DFT results

GGA-PBEsol run on Al2 La1 O6 Y1 (space group No. 155) (remark: without LO-TO splitting) finished: maximum zone-center phonon frequency (no LO-TO splitting) = 763 1/cm
GGA-PBEsol run on Au1 Cu2 (space group No. 227) (remark: without LO-TO splitting) finished: maximum zone-center phonon frequency (no LO-TO splitting) = 347 1/cm
GGA-PBEsol run on CuPt-ordered In₀.₅Ga₀.₅Sb (remark: without LO-TO splitting) finished: maximum zone-center phonon frequency (no LO-TO splitting) = 207 1/cm
MACE-MPA-0 (machine-learned potential) run on ordered SnS₁.₂₅Se₀.₇₅ (space group No. 160) (remark: without LO-TO splitting) finished: maximum zone-center phonon frequency (no LO-TO splitting) = 298 1/cm
MACE-MPA-0 (machine-learned potential) run on Hf1 O8 Si1 Zr2 (space group No. 6) (remark: without LO-TO splitting) finished: maximum zone-center phonon frequency (no LO-TO splitting) = 838 1/cm
GGA-PBE run on As1 Br1 Cd2 (space group No. 156), (0001) biaxial strain, ε_∥ = +1%, ε_⊥ = 0 (remark: without LO-TO splitting) finished: maximum zone-center phonon frequency (no LO-TO splitting) = 202 1/cm
GGA-PBE run on TiNiSi (space group F-43m) (remark: without LO-TO splitting) finished: maximum zone-center phonon frequency (no LO-TO splitting) = 330 1/cm
SevenNet-l3i5 (machine-learned potential) run on As1 I5 Mg4 (space group No. 189) (remark: without LO-TO splitting) finished: maximum zone-center phonon frequency (no LO-TO splitting) = 284 1/cm
DFT-LDA run on ScTaO₄ (scandium tantalate) (space group No. 115) (remark: without LO-TO splitting) finished: maximum zone-center phonon frequency (no LO-TO splitting) = 697 1/cm
MACE-MPA-0 (machine-learned potential) run on InGaN2 (space group P3m1), -1% uniaxial strain along [11-20] (remark: without LO-TO splitting) finished: maximum zone-center phonon frequency (no LO-TO splitting) = 637 1/cm
revPBE run on Au1 Hf2 (space group No. 139), (001) biaxial strain, ε_∥ = +4.5%, ε_⊥ = 0 (remark: without LO-TO splitting) finished: maximum zone-center phonon frequency (no LO-TO splitting) = 145 1/cm
GGA-PBEsol run on TaWC2 (space group P4/mmm), +2.4% biaxial strain in the (001) plane, other dimensions held (remark: without LO-TO splitting) finished: maximum zone-center phonon frequency (no LO-TO splitting) = 629 1/cm
GFN1-xTB (tight binding) run on Al1 As5 Bi1 Ga5 (space group No. 156) (remark: without LO-TO splitting) finished: maximum zone-center phonon frequency (no LO-TO splitting) = 309 1/cm
SevenNet-0 (machine-learned potential) run on Hf3 N8 Si3 (space group No. 5) (remark: without LO-TO splitting) finished: maximum zone-center phonon frequency (no LO-TO splitting) = 905 1/cm
PBE+D3 run on CaHBr (space group P4/nmm) (remark: without LO-TO splitting) finished: maximum zone-center phonon frequency (no LO-TO splitting) = 1014 1/cm
GGA-PBEsol run on InB2AlP4 (space group Amm2) (remark: without LO-TO splitting) finished: maximum zone-center phonon frequency (no LO-TO splitting) = 657 1/cm
PET-OMAD-S (machine-learned potential) run on CdBi2 (space group P6/mmm) (remark: without LO-TO splitting) finished: maximum zone-center phonon frequency (no LO-TO splitting) = 93 1/cm
GGA-PBE run on Be3 Ca1 O4 (space group No. 38) (remark: without LO-TO splitting) finished: maximum zone-center phonon frequency (no LO-TO splitting) = 979 1/cm
DFT-LDA run on La1 Zn2 (space group No. 191) (remark: without LO-TO splitting) finished: maximum zone-center phonon frequency (no LO-TO splitting) = 175 1/cm
rigid-ion Morse (force field) run on ZnO (zinc oxide) (space group No. 136) (remark: without LO-TO splitting) finished: maximum zone-center phonon frequency (no LO-TO splitting) = 723 1/cm; vs expt.: ZnO (P63mc): highest zone-centre phonon = 552 cm⁻¹ (the silent B1 mode, at 10 K, by inelastic neutron scattering, on a single crystal)
GGA-PBEsol run on Co3 Nb1 (space group No. 221), cell parameters taken from NbIr₃ (remark: without LO-TO splitting) finished: maximum zone-center phonon frequency (no LO-TO splitting) = 116 1/cm
GGA-PBE run on Ge3 S2 Se2 Sn1 (space group No. 44) (remark: without LO-TO splitting) finished: maximum zone-center phonon frequency (no LO-TO splitting) = 243 1/cm
r2SCAN+D3(BJ) run on GeC (germanium carbide) (space group No. 194), at 1 GPa (remark: without LO-TO splitting) finished: maximum zone-center phonon frequency (no LO-TO splitting) = 876 1/cm
PET-OMat-S (machine-learned potential) run on Al1 La2 O6 Sc1 (space group No. 87) (remark: without LO-TO splitting) finished: maximum zone-center phonon frequency (no LO-TO splitting) = 718 1/cm